First-principles data

Compound, Symmetry, Method, Remark, Result, experiment
TeO3, P21/m, hybrid DFT (HSE06), -, theoretical minimum vertical gap between the valence and conduction bands 2.80 eV; theoretical band gap with SOC 2.80 eV; volumetric mass density 5.89 g/cc; energy above the convex hull of competing phases 17 meV per atom, "TeO3 (VF3-type rhombohedral (phase I, beta-TeO3), R-3c): band gap 3.25 eV (powder); TeO3 (amorphous): density 5.075 g/cm³"
NaGaO2, Pna21, hybrid DFT (HSE06), -, theoretical minimum vertical gap between the valence and conduction bands 4.69 eV, -
KLaMgTeO6, I-4, hybrid DFT (HSE06), -, theoretical minimum vertical gap between the valence and conduction bands 4.53 eV; theoretical band gap with SOC 4.54 eV, -
Sm2SiO4(SeO4), P-1, hybrid DFT (HSE06), 4f levels left out, theoretical minimum vertical gap between the valence and conduction bands 4.71 eV; theoretical band gap with SOC 4.63 eV, -